Computed values

- ordered Ge0.125Si0.875 [I-42m]: GFN1-xTB (tight binding) polycrystalline shear wave velocity 4.236 km s⁻¹, elastic Debye temperature θD 498.5 K
- zinc-blende InN: GFN1-xTB (tight binding) polycrystalline shear wave velocity 2.232 km s⁻¹, elastic Debye temperature θD 287.4 K; vs measured: InN (P63mc): Debye temperature = 660 K (calorimetric, fit over narrow temperature range, heat capacity Debye fit)
- YScInN3 [Cmmm]: SevenNet-0+D3(BJ) (machine-learned potential) polycrystalline shear wave velocity 3.814 km s⁻¹, elastic Debye temperature θD 539.5 K
- ordered AlP0.25As0.75 [R3m]: DFT (PBEsol) polycrystalline shear wave velocity 3.475 km s⁻¹, elastic Debye temperature θD 409.2 K
- LiAgH2 [Pmn21]: DFT (LDA) polycrystalline shear wave velocity 2.261 km s⁻¹, elastic Debye temperature θD 354.0 K
- In2AlP2As [I-4m2]: DFT (LDA) polycrystalline shear wave velocity 2.789 km s⁻¹, elastic Debye temperature θD 321.4 K
- ordered In0.5Al0.5Bi [Amm2]: RPBE polycrystalline shear wave velocity 1.594 km s⁻¹, elastic Debye temperature θD 170.1 K
- ordered InP0.5As0.5 [Pm]: DFT (r2SCAN) polycrystalline shear wave velocity 2.475 km s⁻¹, elastic Debye temperature θD 273.5 K
- TlAg2I3 [Cmcm]: DFT (PBEsol) polycrystalline shear wave velocity 1.058 km s⁻¹, elastic Debye temperature θD 108.0 K
- Mg2SnSe3 [Immm]: DFT (PBEsol) polycrystalline shear wave velocity 2.584 km s⁻¹, elastic Debye temperature θD 302.7 K
- Al6PAs3Sb2 [Pmm2]: DFT (LDA) polycrystalline shear wave velocity 3.105 km s⁻¹, elastic Debye temperature θD 356.8 K
- In4Al2P3As3 [P3m1]: DFT (PBE) polycrystalline shear wave velocity 2.664 km s⁻¹, elastic Debye temperature θD 298.5 K
- GaBN2 [P3m1]: DFT (PBEsol) polycrystalline shear wave velocity 5.121 km s⁻¹, elastic Debye temperature θD 829.0 K
- ordered AlP0.75As0.25 [Amm2]: DFT (LDA) polycrystalline shear wave velocity 4.135 km s⁻¹, elastic Debye temperature θD 499.7 K
- Ge3Si5 [Pmm2]: DFT (PBEsol) polycrystalline shear wave velocity 4.027 km s⁻¹, elastic Debye temperature θD 481.2 K
- zinc-blende CuCl [F-43m], started as zinc blende: DFT (PBEsol) (remark: doubtful) polycrystalline shear wave velocity 1.582 km s⁻¹; vs measured: transverse speed of sound = 1.456 km/s (zincblende, Hill average from single-crystal stiffnesses, ultrasonic pulse)
- ordered Ga0.5Al0.5As0.75Sb0.25 [Pm]: DFT (LDA) polycrystalline shear wave velocity 2.941 km s⁻¹, elastic Debye temperature θD 338.8 K
- ScAlO3 [R3], R3 order with 62% unlike pairs: MACE-MPA-0 (machine-learned potential) polycrystalline shear wave velocity 4.980 km s⁻¹, elastic Debye temperature θD 760.6 K; vs measured: ScAlO3 (Pnma): transverse speed of sound = 4.86 km/s (polycrystal, bulk density 4.15 g/cm3)
- ZrTa [Cmmm]: DFT (PBEsol) polycrystalline shear wave velocity 1.697 km s⁻¹, elastic Debye temperature θD 212.4 K
- BAlAsSb [R3m]: DFT (PBEsol) polycrystalline shear wave velocity 3.362 km s⁻¹, elastic Debye temperature θD 404.7 K
- fluorite HfO2: DFT (PBEsol) polycrystalline shear wave velocity 3.305 km s⁻¹, elastic Debye temperature θD 501.6 K; vs measured: HfO2 (P21/c): Debye temperature = 484 K (polycrystal, from elastic constants, from sonic-resonance elastic moduli)
- zinc-blende GaN [F-43m]: MACE-MPA-0 (machine-learned potential) polycrystalline shear wave velocity 4.055 km s⁻¹, elastic Debye temperature θD 589.8 K; vs measured: GaN (P63mc): transverse speed of sound = 4.444 km/s (single crystal, average of measured single-crystal elastic constants); GaN (wurtzite, P63mc): Debye temperature = 600 K
- CuAu-I Ga0.5Al0.5As: DFT (PBE) polycrystalline shear wave velocity 3.050 km s⁻¹, elastic Debye temperature θD 350.8 K
- CsLiO [Cmcm]: DFT (PBEsol) polycrystalline shear wave velocity 1.171 km s⁻¹, elastic Debye temperature θD 134.5 K